DFT results

* Au2NaAs (Cmcm): DFT (PBEsol) calculated band gap Eg 0.00 eV
* Cu6Co3TiZr2 (Fmmm): r²SCAN+rVV10 DOS near EF (about ±0.4 eV) 0.377 states/eV per atom
* PbInZn4Hf6 (I4/mmm), +3% biaxial strain in the (001) plane, other dimensions held: HSE06 hybrid DFT calculated band gap Eg 0.00 eV
* C28H16N2 (C2/c), at 1.5 GPa: vdW-DF3-opt2 calculated smallest valence-to-conduction band gap at the same k-point 1.462 eV
* Mn2RuTaO8 (Imm2): PBE+U magnetic moment 0.25 Bohr magnetons per atom
* Sn4SiS4Se6 (P3m1): r²SCAN+D3(BJ) mean atomic volume 23.9 Å3/atom
* AsTe (Fm-3m), +0.5% uniaxial strain along [001]: MACE-MPA-0 (machine-learned potential) mean atomic volume 26.0 Å3/atom
* V3TiSi2C6 (P3m1), on the lattice of TiMo3Si2C6: r2SCAN meta-GGA (remark: doubtful: the average over energy may be far from the value at the Fermi level itself, and can even change the other way) DOS near EF (about ±0.4 eV) 0.416 states/eV per atom
* CuMoO4-III (P-1), +2% biaxial strain in the (001) plane: r2SCAN meta-GGA lattice parameter a 4.827 angstrom, b 4.964 angstrom, c 5.772 angstrom, D_calc 5.450 g/cm^3, avg. NN distance rNN 1.837 angstrom, minimum distance from Cu to its nearest neighbors 1.929 angstrom [observed: CuMoO4 (P-1): a = 4.737, b = 4.872, c = 5.864 Å (crystal structure determination, on the paper's own axes)]
* SnK2SeTe (P21/m), +1.5% uniaxial strain along [010]: r²SCANh calculated smallest valence-to-conduction band gap at the same k-point 1.680 eV
* HfCoGa5 (P4/mmm): DFT-LDA DOS near EF (about ±0.2 eV) 0.347 states/eV per atom
* MnFe3Ni3 (R3m): SevenNet-0 (machine-learned potential) bulk modulus B 263 GPa
* ZnMgO2 (C2/m), at 8 GPa: r2SCAN meta-GGA mean atomic volume 9.1 Å3/atom
* Hf3Pd2In3 (P-62m): r2SCAN meta-GGA lattice parameter a 7.457 angstrom, c 3.323 angstrom, D_calc 11.34 g/cm^3, avg. NN distance rNN 2.844 angstrom
* Ti3ZrBi2P2 (P3m1), P3m1 order with 27% unlike pairs: r²SCAN-L DOS near EF (about ±0.4 eV) 0.523 states/eV per atom
* SbAsSe4 (P-1): HSE06+D3 calculated band gap Eg 1.60 eV